Nb3Co4Ge2Si2 [Immm] / BLYP / theoretical bandgap 0.00 eV
ordered ZnS0.75Te0.25 [Pm] / r2SCAN / speed of sound (shear waves, polycrystal) 2.603 km s⁻¹ / Debye temperature derived from elastic moduli 310.5 K
ordered AlP0.2As0.8 [R-3m], uniaxial strain ε = +1.2% along [0001] / PBEsol / DOS within ~0.2 eV of EF 0.353 states/eV per atom / E_strained − E_unstrained 0.582 meV/atom / tension-positive uniaxial stress 0.875 GPa
In2SnF6 [C2/m] / PET-OMat-S (machine-learned potential) / average volume per atom 20.1 A^3/atom
Ba2AuAg3Sn4 [P-4m2] / revTPSS / DOS within ~0.2 eV of EF 0.525 states/eV per atom
Y2MnPd4As3 [P-4m2] / SevenNet-l3i5 (machine-learned potential) / elastic modulus C44 7.29 GPa / polycrystalline Poisson's ratio ν (Hill average) 0.414
CaTiP2O8 [C2/m] / PBEsol / formation energy per atom -2.80 eV/atom
θ-manganese mononitride / rMS-RPBEl / DOS within ~0.4 eV of EF 0.326 states/eV per atom / highest spin magnetic moment among all atomic sites 3.488 μB; vs experiment: MnN (theta-MnN, tetragonally distorted NaCl type, I4/mmm): ordered moment = 3.3 μB (for Mn, 300 K, neutron powder diffraction)